crystal & space group & system & functional & result & measured \\
\hline
HfZrGe2Se8 & No. 21 & at 4 gigapascals & GGA-PBEsol & volume 21.7 Å^3/atom & - \\
Ti5Se4 & No. 87 & (001)-plane biaxial strain: -1.5% & r²SCAN & calculated bandgap 0.00 eV & - \\
strontium titanate (SrTiO3) & No. 194 & (0001)-plane biaxial strain: +3.6% & GGA-PBEsol & volume 12.8 Å^3/atom & unstrained SrTiO3 (Pm-3m): volume = 11.91 Å³/atom (diffraction) \\
Ge9Si & No. 160 & -1% [11-20] uniaxial strain & MACE-MPA-0 (machine-learned potential) & E_strained − E_unstrained 0.841 meV/atom; applied uniaxial stress (σ > 0 for tension) -1.173 GPa & - \\
NaBaCeSbO6 & No. 216 & uniaxially strained by -1.5% along [111], zero transverse strain & SevenNet-l3i5+D3(BJ) (machine-learned potential) & E_strained − E_unstrained 1.861 meV/atom; applied uniaxial stress (σ > 0 for tension) -2.855 GPa & - \\
HZO (HfZrO4) & No. 7 & -1% [100] uniaxial strain & PBE0@PBE & calculated bandgap 6.44 eV & - \\
Pb3S2Se & No. 164 & - & GGA-PBEsol & volume 26.6 Å^3/atom & - \\
AlB2N2As & Cm & - & rVV10 & calculated E_g (direct) 1.426 eV & - \\
RbKMnF4 & No. 107 & - & LDA & CBM effective mass 0.48 m_e & - \\
Ni4TiGeO8 & No. 216 & - & GGA-PBEsol & maximum atom-resolved spin moment 1.516 μB & - \\
HfZrSn2Te8 & - & two-dimensional (2D) nanosheet & GGA-PBEsol & density of electronic states g(E) within roughly 0.2 eV on either side of the Fermi level 0.388 states/eV per atom & - \\
Sc2InAl2N5 & No. 139 & +2% [001] uniaxial strain & MACE-MPA-0+D3(BJ) (machine-learned potential) & volume 10.7 Å^3/atom & - \\
TaTeSe & - & two-dimensional (2D) nanosheet, uniaxially strained in-plane by +2.4%, normal to a shortest lattice vector & LDA & electron work function 5.37 eV & - \\
HfWS3Se & No. 156 & fixed HfZrS3Se cell & rev-vdW-DF2 & average distance from each atom to its closest neighbor 2.546 angstrom; mean W-site bond distance (CN = 6) 2.505 angstrom & - \\
WReO6 & No. 123 & (001)-plane biaxial strain: -2.4% & SevenNet-0 (machine-learned potential) & E_strained − E_unstrained 35.25 meV/atom; average in-plane normal stress (+ tensile, − compressive) -17.97 GPa & - \\
hafnium silicate (HfSiO4) & No. 69 & uniaxially strained by -2.4% along [010], zero transverse strain & GGA-PBEsol & hole conductivity effective mass (directional harmonic mean) 1.792 m_e; E_strained − E_unstrained 5.521 meV/atom; applied uniaxial stress (σ > 0 for tension) -2.904 GPa & - \\